| crystal | space group | case | method | remark | result | measured |
|---|---|---|---|---|---|---|
| Sr4IrPd | C2/c | - | HSE06 | - | density of states within about 0.4 eV of the Fermi energy 0.417 states/eV per atom | - |
| P | P-3m1 | sheet, 3 layers | HSEsol | - | electron affinity 4.47 eV | - |
| Ta6CoSn2 | P31m | neutral Ta antisite on the Sn site (TaSn), 27 atoms/cell | LDA | - | density of states within about 0.4 eV of the Fermi energy 0.744 states/eV per atom | - |
| hexagonal diamond Si | - | Pt at a substitutional site (PtSi), 1 in every 48 substituted | HSEsol | doubtful: the step to a band edge, which was taken from another method's bands, may not hold here | calculated largest energy gap near the Fermi level 0.602 eV; calculated highest occupied to lowest unoccupied eigenvalue gap 0.602 eV | undoped Si (4-layer polytype, P63/mmc): band gap 1.2 eV (optical transmission) |
| SbSeCl | R-3m | two-dimensional structure, 1 monolayer | r2SCAN+D3(BJ) | - | energy of cleavage 0.24 J m⁻² | - |
| Zr2Ni7 | C2/m | (001) surface, 11.9 Å film | LDA | - | work function φ 5.11 eV | - |
| SrZrGeO5 | C2/c | neutral interstitial Li (Li_i), pure-element reservoirs, 32-atom supercell | r2SCAN | - | E_form 0.90 eV | - |
| Zn2Si3O8 | C2/m | H at the O position (HO) (site 1 of 4), 1 in every 24 substituted | r2SCAN | - | substitutional energy 6.26 eV | - |